Computed values

Compound & Space group & System & Functional & Remark & Result & measured \\
\hline
tetragonal AlGaPoS$_{4}$ & I$\bar{4}$, #82 & - & optB88-vdW & - & reciprocal of the direction-averaged inverse hole effective mass 0.774 m₀; G$_{H}$ 22.34 GPa; Young's modulus (Voigt–Reuss–Hill average) 53.13 GPa; maximum zone-centre phonon frequency ω$_{max}$ of the modelled cell 449.9 cm-1; mixing enthalpy with respect to I4/m PoAl$_{2}$S$_{4}$ and I4/m PoGa$_{2}$S$_{4}$ 2.058 meV/atom; Hill-averaged Poisson ratio 0.189 & - \\
TiZrC & P3m1 & - & PET-OMAD-S (machine-learned potential) & without LO-TO splitting & ω$_{max}$(Γ) 608 cm-1 & - \\
Sn2GeSi & Pmm2 & +0.75% biaxial strain in the (001) plane & r2SCAN-L & - & density of electronic states g(E) within roughly 0.2 eV on either side of the Fermi level 0.047 states/eV per atom & - \\
TaVGe & Imma & - & r²SCAN & - & minimum optical phonon frequency ω$_{min}$ at the Γ point (imaginary modes negative) 107.3 cm-1 & - \\
tetragonal AlCaSi & P4/nmm, #129 & - & rev-vdW-DF2 & - & V/N 20.8 Å^3/atom & - \\
HfO2 & Pa-3 & - & HSE06 & - & computed smallest direct gap 6.155 eV & HfO2 (phase not stated): smallest direct gap 5.9 eV \\
orthorhombic AlAs$_{2}$Ga$_{2}$P & Imm2, #44 & - & PBEsol & - & polycrystalline longitudinal sound velocity 5.527 km s⁻¹; transverse wave speed c$_{T}$ in a polycrystalline solid 3.175 km s⁻¹; Debye temperature Θ$_{D}$ from the average sound velocity 375.3 K & - \\
monoclinic ClSeV & C2/m, #12 & - & TM & doubtful: it includes the strain energy of another functional's geometry & ΔE$_{f}$ -1.02 eV/atom & - \\
Mg2TaIn & P4/mmm & on the lattice of Mg2HfIn & PBEsol & - & room-temperature resistivity 15.6 μΩ cm & - \\
cubic AlBa$_{2}$NbO$_{6}$ & Fm$\bar{3}$m, #225 & - & SevenNet-l3i5 (machine-learned potential) & without LO-TO splitting & ω$_{max}$(Γ) 731 cm-1 & - \\
ZnSiN2 & R3m & at 20 GPa & HSE06+D3(BJ) & - & computed bandgap 2.08 eV & - \\
rhombohedral AlO$_{3}$Pr & R$\bar{3}$c, #167 & - & HSE06 & - & net spin moment 0.40 μB per atom & - \\
orthorhombic Hf$_{3}$Sn$_{2}$TiZr$_{2}$ & Fmmm, #69 & - & HSE06 & - & ΔE$_{f}$ -0.29 eV/atom & - \\
trigonal Ge$_{4}$SeTe$_{7}$ & P3m1, #156 & - & MACE-MPA-0 (machine-learned potential) & - & maximum zone-centre phonon frequency ω$_{max}$ of the modelled cell 164.4 cm-1 & - \\
tetragonal GaNiPt$_{2}$ & P4/mmm, #123 & - & optB88-vdW & - & computed bandgap 0.00 eV & - \\
Cu2In & Cmcm & +1.5% biaxial strain in the (001) plane, other dimensions held & r2SCAN+D3(BJ)-ATM & - & computed bandgap 0.00 eV & - \\
tetragonal B$_{2}$La$_{2}$N$_{2}$NiRh & P$\bar{4}$m2, #115 & - & SevenNet-0 (machine-learned potential) & - & ΔE$_{f}$ -1.08 eV/atom & - \\
monoclinic O$_{7}$Sb$_{2}$Zn$_{2}$ & C2/c, #15 & - & PBEsol & - & bulk modulus B$_{0}$ 59 GPa & - \\
tetragonal Mn$_{2}$Ti & I4/mmm, #139 & - & MS-B86bl & - & V/N 12.2 Å^3/atom & Mn2Ti (P63/mmc): volume 13.27 Å³/atom (diffraction) \\
tetragonal Pd$_{2}$PtSn & P4/mmm, #123 & -1.5% biaxial strain in the (001) plane & LAK & - & average electron speed at the Fermi level 2.332 10⁵ m/s; elastic strain energy 5.439 meV/atom; mean biaxial stress (tension positive) -3.370 GPa & - \\
monoclinic Au$_{2}$HgS$_{3}$SeSi & Cm, #8 & - & HSE06 & - & computed smallest direct gap 1.569 eV & - \\
Mg2Zn3S5 & R3m & +3.38% shear strain between [1-100] and [11-20] & B3PW91 & - & computed smallest direct gap 3.763 eV & - \\
MgCdHg2Se4 & I-42m & - & PBE0 & - & computed smallest direct gap 1.693 eV & - \\
hexagonal N$_{3}$Ta$_{2}$V & P6$_{3}$/mmc, #194 & - & r²SCAN & - & ab-plane electron-phonon resistivity at 300 K 62.12 μΩ cm; phonon resistivity ρ$_{ph}$ parallel to c at T = 300 K 65.80 μΩ cm; EPC constant λ 0.589; electronic mean free path ℓ at 300 K 3.384 nm & - \\